Calculated properties

[BLYP] HgNa3F6 [R3, rhombohedral], at 12 GPa (remark: doubtful: the average over energy may be far from the value at the Fermi level itself, and can even change the other way): electronic density of states near the Fermi level (within about 0.2 eV) = 0.965 states/eV per atom
[DFT (PBEsol)] Al2GaN3 [Imm2, orthorhombic], at 20 GPa: static dielectric constant ε_0 = 8.2
[N12] zirconium germanate (ZrGeO4) [Cmmm, orthorhombic], at 6 GPa: mean atomic volume = 10.7 Å^3/atom [measured: ZrGeO4 (I41/a) at ambient pressure: volume 10.41 Å³/atom (diffraction)]
[r2SCAN+D3(BJ)-ATM] Pt3CaB [P4mm, tetragonal]: mean atomic volume = 15.6 Å^3/atom
[MACE-MPA-0 (machine-learned potential)] GeN3Cl [P21/m, monoclinic] (remark: doubtful: it relaxed to a cell whose proportions differ from the given one's by over 8%): ΔH_f = 0.10 eV/atom
[r2SCAN+D3(BJ)] AsS2 [C2/m, monoclinic]: average S-site bond length (first coordination sphere) = 2.155 angstrom
[AM05] Mn2CaNP [Cmcm, orthorhombic] (remark: doubtful: it includes the strain energy of another functional's geometry): ΔH_f = -0.87 eV/atom
[MACE-MPA-0 (machine-learned potential)] SnCrS2 [R-3m, rhombohedral] (remark: not the ground state): single-crystal elastic constant C44 = 1.47 GPa, Voigt-Reuss-Hill Poisson ratio ν_VRH = 0.407, isotropic aggregate V_P = 3.859 km/s, transverse elastic wave velocity in the polycrystal = 1.530 km/s, Θ_D (elastic) = 184.3 K
[hybrid DFT (HSE06)] cubic titanium trialuminide: electronic density of states near the Fermi level (within about 0.2 eV) = 0.492 states/eV per atom, mean Fermi speed = 5.861 10⁵ m/s
[DFT (PBEsol)] Ti2WC2Si [P63/mmc, hexagonal]: resistivity ρ at 300 K = 24.8 μΩ cm
[DFT (LDA)] CdNbI4 [C2/m, monoclinic], on the lattice of VCdI4: electronic density of states near the Fermi level (within about 0.2 eV) = 1.018 states/eV per atom
[r2SCAN+D3(BJ)] Nb2HfO4 [I41/amd, tetragonal], on the lattice of HfV2O4: electronic density of states near the Fermi level (within about 0.4 eV) = 0.260 states/eV per atom